When silicon(IV) oxide (space group P3121) (+3.6% biaxial strain in the (0001) plane) is calculated with PET-OMAD-S (machine-learned potential), the V/N is 13.7 Å^3/atom. Experiment gives unstrained SiO2 (P3221) a volume of 12.56 Å³/atom (298 K, diffraction). We ran vdW-DF2 on carborundum (space group P63/mmc) (at 2 GPa) and found that its V/N is 15.2 Å^3/atom. Measurements on SiC (R3m) at ambient pressure find a volume of 10.34 Å³/atom (diffraction). We ran SevenNet-l3i5 (machine-learned potential) on TiTaO4 (space group Cmmm) (at 10 GPa) and found that its V/N is 11.0 Å^3/atom. We ran LDA (VWN) on cesium lithium lanthanum chloride (space group I4/mmm) and found that its theoretical VBM–CBM gap is 4.41 eV. When Zn3S2Se (space group C222) (-1.2% uniaxial strain along [010]) is calculated with GGA-PBE, the theoretical VBM–CBM gap is 1.00 eV. When Ag3In (space group P-6m2) is calculated with PET-OMAD-S (machine-learned potential), the compression modulus is 89 GPa. We ran non-SCC DFTB (tight binding) on w-boron nitride (+0.5% uniaxial strain along [0001]) and found that its V/N is 6.4 Å^3/atom. Experiment gives unstrained BN (F-43m) a volume of 5.91 Å³/atom (diffraction). When gadolinium copper oxide (space group I4/mmm) (on the lattice of Pr2CuO4) is calculated with PW91, the theoretical VBM–CBM gap is 0.00 eV. When unstrained Gd2CuO4 (I4/mmm) is measured, the optical gap is 1.36 eV. When Pt2Co21B6 (space group Fm-3m) is calculated with MACE-MPA-0 (machine-learned potential), the V/N is 10.1 Å^3/atom. We ran revTPSS on Ruddlesden-Popper Sr2ZrO4 (space group I4/mmm) (+2.4% biaxial strain in the (001) plane, other dimensions held) (remark: doubtful) and found that its electron effective mass is 0.55 m_e. We ran GGA-PBEsol on Sn2GeSiO8 (space group C2) (+1.5% biaxial strain in the (100) plane) and found that its electron effective mass is 0.47 m_e. When Pb3C2Ge (space group I-4m2) is calculated with revPBE, the V/N is 24.1 Å^3/atom. We ran GGA-PBE on monoclinic hafnium(IV) oxide (remark: doubtful) and found that its reciprocal of the direction-averaged inverse hole effective mass is 2.381 m_e. We ran MACE-MPA-0+D3(BJ) (machine-learned potential) on Sc2In2AlN5 (space group C2/m) and found that its ΔHf is -1.00 eV/atom. We ran GGA-PBEsol on LaB2C2 (space group P4/mbm) (+1.5% uniaxial strain along [110]) and found that its mean transverse strain ε_trans is -0.340 %. When BiSbSeTe2 (space group R3m) (at 3 GPa) is calculated with GW (G₀W₀@PBE) (remark: doubtful: the gap is so narrow that the bands may be crossed or inverted), the theoretical direct band gap is 0.096 eV. When zinc-blende SiGe (space group F-43m) is calculated with LAK, the ΔHf is 0.04 eV/atom. When TbCr4In8 (space group Fmm2) is calculated with GGA-PBE, the ΔHf is 0.14 eV/atom. When NbMoRuCo (space group Pmmm) (+2.4% biaxial strain in the (001) plane) is calculated with GGA-PBE, the DOS near EF (about ±0.2 eV) is 1.182 states/eV per atom, the average Fermi velocity is 4.074 10⁵ m/s and the average in-plane stress (tensile positive) is 3.755 GPa. When a sheet of InS (+1.5% uniaxial strain in its plane, at right angles to a shortest lattice vector, other dimensions held) is calculated with GGA-PBEsol, the ionization potential (IP) is 6.35 eV. When MnFePt6 (space group P4/mmm) (-1.6% biaxial strain in the (100) plane) is calculated with GGA-PBEsol, the net magnetization is 1.09 Bohr magnetons per atom. When SmCo2Al3 (space group P6/mmm) (+1.5% biaxial strain in the (0001) plane) is calculated with r²SCAN, the net magnetization is 1.12 Bohr magnetons per atom. When antifluorite Rb2Se (space group Fm-3m) (+0.8% biaxial strain in the (110) plane) is calculated with PBE+D3(BJ), the strain energy Es is 0.424 meV/atom and the average in-plane stress (tensile positive) is 0.196 GPa. We ran LDA on caesium hydrogen sulphate (space group P21/c) and found that its theoretical VBM–CBM gap is 5.38 eV.